Simulation summary

We ran DFT (r2SCAN) on a (031)-oriented Ti₅Ge₄ surface (Pnma, #62) and found that its specific surface energy is 1.84 J m-2. We ran DFT (r2SCAN) on Ta₃Ru₄Cd₂ (I4/mmm, #139) and found that its volume is 16.5 Å3/atom. When Li₈PbCd₃Sn₄S₁₅ (Pm, #6) is calculated with DFT (r2SCAN), the net magnetic moment μ is 0.00 μB per atom. When Cu₂GaAlO₄ (R3̄m, #166) is calculated with DFT (r2SCAN), the heat of formation is -1.89 eV atom⁻¹. We ran DFT (r2SCAN) on LiMnNiSn (F-43m) and found that its volume is 14.2 Å3/atom. We ran DFT (r2SCAN) on a (111)-oriented IrPt₈Zn₂Al surface (P4/mmm, #123) and found that its E_vac − E_F is 4.98 eV. When a (110)-oriented YPt₈Cu₄ surface (I4/mmm, #139) is calculated with DFT (r2SCAN), the specific surface energy is 1.65 J m-2. We ran DFT (r2SCAN) on the (112) surface of AcNiC2 (P41) (no spin) and found that its specific surface energy is 0.83 J m-2. When a (110)-oriented Mg₁₆Al₁₃ surface (I4̄3m, #217) is calculated with DFT (r2SCAN), the E_vac − E_F is 3.79 eV. When Be₂SiS₂Br₄ (Ibam, #72) is calculated with hybrid DFT (HSE06), the calculated direct gap E_g^dir is 4.95 eV. When Ti₁₈Al₅Sn₇N₉ (Amm2, #38) is calculated with DFT (r2SCAN), the crystal density is 5.76 g/cm3, the formation energy ΔE_cp relative to the most competing phases is 25 meV/atom, the atomisation energy per atom is 5.43 eV atom⁻¹ and the total DOS at the Fermi energy is 0.42 per eV per atom. We ran DFT (r2SCAN) on a dilute Y solute in YHf₁₅Ge₁₆ (Cm, #8) and found that its dopant solution energy is -1.53 eV, its dopant solution energy at the solubility limit is 0.45 eV, its dopant relaxation volume is 7.8 Å3 and its binding energy E_bind between a dopant atom and a vacancy is -0.06 eV. We ran DFT (r2SCAN) on La₂Pt₆Si (P3̄m1, #164) and found that its volume is 18.8 Å3/atom. We ran r2SCAN+rVV10 on AlGeAsO₆ (P4₂nm, #102) and found that its volume is 9.0 Å3/atom. When the (011) surface of Sr4Cu3Sb4S12 (P1) is calculated with r2SCAN+rVV10, the specific surface energy is 0.59 J m-2. We ran hybrid DFT (HSE06) on zinc-blende BePo (F-43m) and found that its calculated direct gap E_g^dir is 2.52 eV. We ran hybrid DFT (HSE06) on Mg₂HgSn₃I₁₂ (P1̄, #2) and found that its calculated direct gap E_g^dir is 2.09 eV, its calculated band gap with SOC is 1.78 eV, its crystal density is 4.59 g/cm3 and its formation energy ΔE_cp relative to the most competing phases is 27 meV/atom. We ran DFT (r2SCAN) on Y₂Zr₇N₁₀ (P6₃/mmc, #194) and found that its volume is 12.8 Å3/atom. We ran r2SCAN+rVV10 on a (110)-oriented Ac₅AgS₄ surface (P4/mmm, #123) and found that its specific surface energy is 0.77 J m-2. We ran DFT-PBEsol on Y₃NiSb₃ (P4/nmm, #129) and found that its G-modulus is 38 GPa and its Young modulus is 97 GPa. We ran r2SCAN, with faces that a learned potential relaxed and DFT didn't on CaRhO₃ (Pnma, #62) and found that its energy of formation of a 5 nm nanocrystal based on surface slabs optimised with an ML potential instead of DFT is -1.781 eV atom⁻¹. We ran DFT (r2SCAN) on a (112)-oriented FeCoB₈ surface (P4̄m2, #115) and found that its specific surface energy is 0.93 J m-2. When HfTiO₄ (I4₁/a, #88) is calculated with DFT (r2SCAN), the heat of formation is -3.54 eV atom⁻¹. In experiments on HfTiO4 (orthorhombic alpha-PbO2 type, disordered, Pbcn), the formation enthalpy is -2034 kJ/mol (powder, 298 K, oxide-melt solution calorimetry with tabulated oxide enthalpies). When ZnBe₂S₃ (P6₁, #169) is calculated with DFT (r2SCAN), the crystal density is 3.10 g/cm3, the formation energy ΔE_cp relative to the most competing phases is 24 meV/atom and the atomisation energy per atom is 4.11 eV atom⁻¹. When a helium interstitial defect in ramsdellite TiO₂ is calculated with revTPSS, the M_tot(host cell + one He atom) − M_tot(host cell) is 0.00 μB. We ran DFT (r2SCAN) on Na2Zn3O2Se2 (C2/c) and found that its crystal density is 4.44 g/cm3, its formation energy ΔE_cp relative to the most competing phases is 85 meV/atom and its atomisation energy per atom is 3.19 eV atom⁻¹. When CuCd₂InS₄ (I4̄2m, #121) is calculated with DFT (r2SCAN), the net magnetic moment μ is 0.00 μB per atom. We ran DFT (r2SCAN) on Sr₃MgZrO₆ (R3̄c, #167) and found that its net magnetic moment μ is 0.00 μB per atom. When a (111)-oriented eta-carbide-type Ti₄Ir₂O surface is calculated with DFT (r2SCAN), the specific surface energy is 2.25 J m-2. We ran DFT (r2SCAN) on a (110)-oriented KU₂S₂F₄ surface (I4/mmm, #139) and found that its specific surface energy is 0.43 J m-2. When a (100)-oriented Nb₇MoCo₈Sn₈ surface (F4̄3m, #216) (NSP calculation) is calculated with DFT (r2SCAN), the specific surface energy is 2.32 J m-2. When LaRh (P6₃/mmc, #194) is calculated with DFT (r2SCAN), the crystal density is 6.82 g/cm3, the formation energy ΔE_cp relative to the most competing phases is 429 meV/atom, the atomisation energy per atom is 5.07 eV atom⁻¹ and the total DOS at the Fermi energy is 0.10 per eV per atom.